First-principles data

Calculations on MgIn2SeS3 in P1 with r²SCAN yield an average volume per atom of 26 Å³ per atom.
Calculations on Au2In in Fd-3m with PET-OMat-S (machine-learned potential) yield an average volume per atom of 21 Å³ per atom.
Calculations on ZnSiN2 in I-42d with PET-OMAD-S (machine-learned potential) yield an average volume per atom of 10 Å³ per atom.
With SevenNet-l3i5 (machine-learned potential), we obtain for TiRuAl4 in Amm2 an average volume per atom of 15 Å³ per atom.
With r²SCAN, we obtain for Rb2NaTlI4 in P2/m an average volume per atom of 45 Å³ per atom.
With r²SCAN, we obtain for MgSnSe2 in R-3m (at 2 GPa) an average volume per atom of 23 Å³ per atom.
With HSE, we obtain for RbGeO6I in P312 an average volume per atom of 16 Å³ per atom.
Calculations on BeHgS2 in Cm with HSE yield an average volume per atom of 19 Å³ per atom.
With HISS, we obtain for CoNiCu in I4mm an average volume per atom of 12 Å³ per atom.
With vdW-DF2, we obtain for Ge2Si3 in Cm an average volume per atom of 23 Å³ per atom.
When Ti2Sn (P63/mmc) is measured, the volume is 17.81 Å³/atom (diffraction). Calculations on Ti2Sn in P63/mmc with LDA yield an average volume per atom of 17 Å³ per atom.
With r2SCAN+SOC, we obtain for SnGeSi8C2 in Cm (remark: doubtful: it relaxed to a cell whose proportions differ from the given one's by over 8%) an average volume per atom of 18 Å³ per atom.
Calculations on LaAg4In2 in I4/mmm with r2SCAN+SOC yield an average volume per atom of 21 Å³ per atom.
Calculations on SrMgGaGe2 in I-4m2 with r²SCAN yield an average volume per atom of 22 Å³ per atom.
Calculations on SrPdCuZn in R3m with PET-OMAD-S (machine-learned potential) yield an average volume per atom of 21 Å³ per atom.
With r²SCAN, we obtain for LiPd2Cu9 in P-3m1 an average volume per atom of 12 Å³ per atom.
With r²SCAN, we obtain for Eu2FeH6 in Fm-3m (-1% biaxial strain in the (001) plane) an average volume per atom of 10 Å³ per atom.
Calculations on Nb5VMo2 in C2 (-4.5% uniaxial strain along [100]) with r2SCAN+rVV10 yield an average volume per atom of 17 Å³ per atom.
With r2SCAN+SOC, we obtain for HfV2InC in P4/mmm an average volume per atom of 15 Å³ per atom.
Calculations on InGa3P2Sb2 in P-4m2 (-2% biaxial strain in the (001) plane) with HSE yield an average volume per atom of 25 Å³ per atom.
With PET-MAD-S 1.6+D3(BJ) (machine-learned potential), we obtain for Ga6PAs5 in P3m1 an average volume per atom of 22 Å³ per atom.
Experiment gives Zr3Sn (Pm-3n) a volume of 22.31 Å³/atom (diffraction). Calculations on Zr3Sn in Pmmn with GGA-PBEsol yield an average volume per atom of 22 Å³ per atom.
Calculations on LaZrPt2Ge2 in P-3m1 with MS-B86bl yield an average volume per atom of 20 Å³ per atom.
Experiment gives unstrained TiN (Fm-3m) a volume of 9.49 Å³/atom (diffraction). With LAK, we obtain for rock-salt TiN in Fm-3m (+1% biaxial strain in the (111) plane) an average volume per atom of 10 Å³ per atom.
Calculations on K2CaI4 in C2/m with GGA-PBEsol yield an average volume per atom of 41 Å³ per atom.
Calculations on LaScS2 in P4/mmm with rev-vdW-DF2 yield an average volume per atom of 22 Å³ per atom.
Calculations on MoWN in Pmmn with GGA-PBEsol yield an average volume per atom of 12 Å³ per atom.
With r2SCAN+rVV10, we obtain for Hf3NbC2Si2 in P3m1 an average volume per atom of 15 Å³ per atom.
With SevenNet-0 (machine-learned potential), we obtain for Sc3C in R-3c an average volume per atom of 20 Å³ per atom.
Calculations on Y4HfZrN6 in C2/m (-1.2% biaxial strain in the (001) plane) with PET-MAD-S 1.6 (machine-learned potential) yield an average volume per atom of 13 Å³ per atom.
With HSEsol, we obtain for Ag2CdSe4 in I41/a (at 4 GPa) (remark: doubtful: the cell's symmetry or starting geometry may have kept it from a lower structure) an average volume per atom of 21 Å³ per atom.
Calculations on MgZnS2 in I-42d with r²SCAN yield an average volume per atom of 21 Å³ per atom.